{"formula": "inverse spinel zinc orthostannate", "sg": "#74", "xc": "AFQMC on the volume (with the RPA's size correction)", "bulk modulus from auxiliary-field quantum Monte Carlo [GPa]": 165.5, "V0 (AFQMC) [A^3/atom]": 11.63, "auxiliary-field quantum Monte Carlo correction to the volume [%]": 0.4, "measured": "Zn2SnO4 (inverse cubic spinel, Fd-3m): bulk modulus 150 GPa (300 K, high-pressure synchrotron powder XRD)"}